compound  symmetry  case  functional  remark  result  measured
orthorhombic CuInSn2O6  Pmm2  ε = +2.4% along [001], all other strain components zero  HSE03  -  largest on-site spin moment 0.130 Bohr magnetons  -
cubic BaCrO3  Pm-3m  in the unit cell of BaMoO3  hybrid DFT (HSE06)  -  largest on-site spin moment 2.413 Bohr magnetons  -
orthorhombic Hf2ZrVO8  Cmmm  biaxial ε∥ = -1.2%, (001) plane  SCAN  -  largest on-site spin moment 0.983 Bohr magnetons  -
In2Mn2N3Cl3  P-6m2  -  hybrid DFT (HSE06)  -  largest on-site spin moment 3.941 Bohr magnetons  -
Sc2VS4Cl2  I4/mmm  -  LAK  -  largest on-site spin moment 1.156 Bohr magnetons  -
orthorhombic Ti2Cl3I3  Amm2  +0.5% strain applied along the [100] axis  PBE+D3(BJ)  -  largest on-site spin moment 0.137 Bohr magnetons; strain energy 0.013 meV atom⁻¹; uniaxial stress (+ tensile, − compressive) 0.273 GPa  -
rhombohedral Fe3AsO7  R3m  ferromagnetic configuration  PBE+U  -  largest on-site spin moment 3.881 Bohr magnetons  -
layered perovskite K2NiF4  -  +3.38% [100]/[001] shear strain  LDA+U  -  largest on-site spin moment 1.714 Bohr magnetons  unstrained K2NiF4 (K2NiF4 type, I4/mmm): ordered moment = 2 μB (for Ni)
tetragonal Nd2PdO4  I4/mmm  in the unit cell of Nd2CuO4  DFT-PBE  -  largest on-site spin moment 2.874 Bohr magnetons  -
rhombohedral MnSe  R-3m  -  AM05+U  -  largest on-site spin moment 4.466 Bohr magnetons  -
sarcopside-type Ni3P2O8  -  -  PBE+U  -  largest on-site spin moment 1.810 Bohr magnetons  -
tetragonal Sr2TiMoO6  I4/m  -1.5% strain applied along the [100] axis  DFT-PBE  doubtful  largest on-site spin moment 0.223 Bohr magnetons  -
rhodochrosite (MnCO3)  -  biaxial ε∥ = -2%, (0001) plane  DFT-PBE  -  largest on-site spin moment 4.478 Bohr magnetons; strain energy 5.927 meV atom⁻¹; mean in-plane normal stress in the tension-positive convention -4.278 GPa  unstrained MnCO3 (calcite, R-3c): ordered moment = 5 μB (for Mn)
monoclinic MnSb2S4  C2/m  +1.5% biaxial strain in the (001) plane, other dimensions held  DFT (r2SCAN)  -  largest on-site spin moment 4.410 Bohr magnetons  -
tetragonal BiFeO3  -  biaxial ε∥ = +1.6%, (001) plane  rev-vdW-DF2  -  largest on-site spin moment 3.671 Bohr magnetons; strain energy 3.855 meV atom⁻¹; mean in-plane normal stress in the tension-positive convention 2.990 GPa  BiFeO3 (R3c): ordered moment = 3.9 μB (for Fe, give or take 0.2, including the spin that spreads onto neighbouring oxygen, at 5 K, by inelastic neutron scattering, on a single crystal)
rhombohedral Mn2TeSe  R-3m  -  DFT (LDA)  -  largest on-site spin moment 4.348 Bohr magnetons  -
monoclinic Ba2PdNiF9  P21  -  PBE+U  -  largest on-site spin moment 1.830 Bohr magnetons  -
NaMg4VO7  P63mc  -  PBE+U  -  largest on-site spin moment 0.000 Bohr magnetons  -
orthorhombic CuF2  Pbca  ε = +1% along [100], all other strain components zero  rVV10  -  largest on-site spin moment 0.640 Bohr magnetons; strain energy 0.436 meV atom⁻¹; uniaxial stress (+ tensile, − compressive) 1.089 GPa  CuF2 (P21/c): ordered moment = 0.75 μB (for Cu, at 1.9 K, by neutron diffraction, on a powder)
AgCuCr2O4  C2/m  +4.5% shear strain between [100] and [010]  DFT (LDA)  -  largest on-site spin moment 2.715 Bohr magnetons; strain energy 1.688 meV atom⁻¹; shear stress component 1.107 GPa  -
V6RhCo6Ga16  Fm-3m  -  DFT-PBE  -  largest on-site spin moment 0.210 Bohr magnetons  -
triclinic CuWO4  P-1  biaxial ε∥ = +3%, (010) plane  DFT-PBE  -  largest on-site spin moment 0.606 Bohr magnetons; strain energy 8.728 meV atom⁻¹; mean in-plane normal stress in the tension-positive convention 3.940 GPa  unstrained CuWO4 (P-1): ordered moment = 0.67 μB (for Cu)
monoclinic MnCr2S4  C2/m  -  PW91+U  -  largest on-site spin moment 4.341 Bohr magnetons  MnCr2S4 (Fd-3m): ordered moment = 4.7 μB (powder, for Mn, 4.2 K, neutron diffraction)
monoclinic MnNi3F8  P2/m  biaxial ε∥ = -1.6%, (001) plane  LDA+U  -  largest on-site spin moment 4.620 Bohr magnetons  -
monoclinic CaMn4O7  C2/c  -  DFT (r2SCAN)  -  largest on-site spin moment 3.850 Bohr magnetons  -
MnP2F12  I-42d  -  PBE+U  -  largest on-site spin moment 4.710 Bohr magnetons  -
monoclinic Na2CoFeF6  C2/m  -  DFT (r2SCAN)  -  largest on-site spin moment 3.511 Bohr magnetons  -
tetragonal Ti2CoCu  P4/mmm  +2.25% [100]/[001] shear strain  BLYP  doubtful  largest on-site spin moment 0.271 Bohr magnetons  -
hexagonal Y2MoN2O2  P-6m2  pressurized to 2.5 GPa  hybrid DFT (HSE06)  -  largest on-site spin moment 0.826 Bohr magnetons  -
orthorhombic Ni2CrO5  Cmcm  -  DFT (r2SCAN)  -  largest on-site spin moment 2.180 Bohr magnetons  -
tetragonal Co4Hf4Ge7  I4/mmm  -  DFT-PBE  -  largest on-site spin moment 0.000 Bohr magnetons  -
tetragonal RbFeF4  P4/mmm  +3% equibiaxial strain in (001), other strain components zero  DFT-PBEsol  doubtful: the result may have an error that comes from the set-up or the analysis  largest on-site spin moment 3.743 Bohr magnetons  -